DFT results

[DFT-PBE] AlGaBN₃ in P3m1, No. 156, at 8 GPa: unit-cell parameter a = 2.956 angstrom, c-axis length = 7.249 angstrom, density = 4.527 g/cm3, avg. NN distance r_NN = 1.721 angstrom, smallest first-neighbour distance of aluminum = 1.838 angstrom, longest Al–X distance (X = first-shell neighbor) = 1.872 angstrom
[PBEsol+D3(BJ)] Zn₆SSe₃Te₂ in P3m1, No. 156: calculated smallest direct gap = 0.343 eV
[DFT-PBE] TeMoO₆, nanosheet, on the lattice of WMoO6: avg. NN distance r_NN = 1.828 angstrom, thickness between the outermost atoms = 6.629 angstrom, ⟨d⟩ from the Te site to its 5 NNs = 1.951 angstrom
[DFT-PBEsol] layered hexagonal AlN, started as P63/mmc: bulk modulus B = 208 GPa; vs expt.: AlN (wurtzite, P63mc): bulk modulus 220 GPa
[rVV10] MoPtS4 in P-6m2: average DOS within approximately ±0.2 eV of the Fermi level = 0.510 states/eV per atom
[DFT-PBE] V₂TaC₃ in P6̄m2, No. 187: volume per atom = 11.6 Å^3/atom
[DFT-r2SCAN] anti-CdCl2-type Cs₂O, +1.2% biaxial strain in the (0001) plane (remark: without LO-TO splitting): highest optical phonon frequency at Γ = 272 1/cm
[MACE-MPA-0 (machine-learned potential)] HfGeO4 in Pmn21: volume per atom = 11.2 Å^3/atom; vs expt.: HfGeO4 (I41/a): volume 10.34 Å³/atom (diffraction)
[DFT-PBEsol] baddeleyite-type TiO₂ in P2₁/c, No. 14: ΔH_f = -3.14 eV atom⁻¹; vs expt.: TiO2 (phase not stated): formation enthalpy -938.7 kJ/mol, or -3.243 eV/atom (298 K)
[revPBE] Mo: bulk modulus B = 258 GPa; vs expt.: bulk modulus 261.2 GPa
[rev-vdW-DF2] SbFeO3 in P4mm: maximum local spin moment = 3.697 Bohr magnetons
[DFT-PBEsol] Ni₃PdGe₄ in Pm, No. 6, at 5 GPa: density of states at the Fermi energy = 0.259 states/eV per atom